GGA-PBE gives trigonal VNbCN (space group P3m1) (biaxially strained by +1.5% in the (11-20) plane) a density of states within about 0.2 eV of the Fermi level of 0.528 states/eV per atom, a mean Fermi velocity of 3.369 10⁵ m/s, an energy relative to the unstrained cell of 8.389 meV/atom and a mean in-plane stress, positive in tension of 8.987 GPa. GGA-PBEsol predicts that orthorhombic InAlPSb (space group Pmm2) has a theoretical band gap of 0.3 eV. r²SCAN+SOC gives Cd3GaN (space group Pm-3m) (on the lattice of Zn3GaN) a density of states within about 0.2 eV of the Fermi level of 0.382 states/eV per atom. LAK predicts that tetragonal Zr2SbN2 (space group I4/mmm) (pressure: 2 GPa) has a density of states within about 0.2 eV of the Fermi level of 0.119 states/eV per atom. SevenNet-0 (machine-learned potential) predicts that tetragonal Sr2BiTaO6 (space group P4/mmm) has a lowest optical phonon at the zone centre (negative if imaginary) of -222.2 cm⁻¹. SevenNet-0 (machine-learned potential) gives WMo3C4 (space group Pmm2) a shear modulus (Hill average) of 136.8 GPa, a Young's modulus (Hill average) of 364.4 GPa, a Poisson's ratio (Hill average) of 0.332, a longitudinal speed of sound in a polycrystal of 7.283 km/s, a transverse speed of sound in a polycrystal of 3.654 km/s and an elastic Debye temperature of 556.7 K. As measured, AlAs (F-43m) has a volume of 22.67 Å³/atom (diffraction). LAK gives AlAs a volume of 24 Å³ per atom. rigid-ion Morse (force field) gives tetragonal Zr2GeSiO8 (space group I-4) (under uniaxial strain of +2.4% in the [110] direction, other dimensions fixed) an energy relative to the unstrained cell of 8.591 meV/atom and a uniaxial stress, positive in tension of 10.84 GPa. r²SCAN predicts that monoclinic In5GaSb6 (space group C2/m) has a volume of 28 Å³ per atom. GGA-PBEsol gives tetragonal Bi2CrCoO6 (space group P4mm) a lattice constant a of 3.783 Å, a lattice constant c of 7.913 Å, a density of 9.161 g/cm³ and a mean distance to the nearest neighbour of 1.983 Å. DFT-LDA gives trigonal Zn3S2Te (space group P3m1) (biaxially strained by +1% in the (0001) plane) a lattice constant a of 3.958 Å, a lattice constant c of 9.561 Å, a density of 4.966 g/cm³, a mean distance to the nearest neighbour of 2.346 Å, a shortest distance from Te to its first shell of neighbours of 2.521 Å and a longest distance from Te to its first shell of neighbours of 2.593 Å. GGA-PBE predicts that hexagonal TaW2N3 (space group P-6m2) (remark: doubtful: it includes the strain energy of another functional's geometry) has a formation energy of -0.4 eV per atom.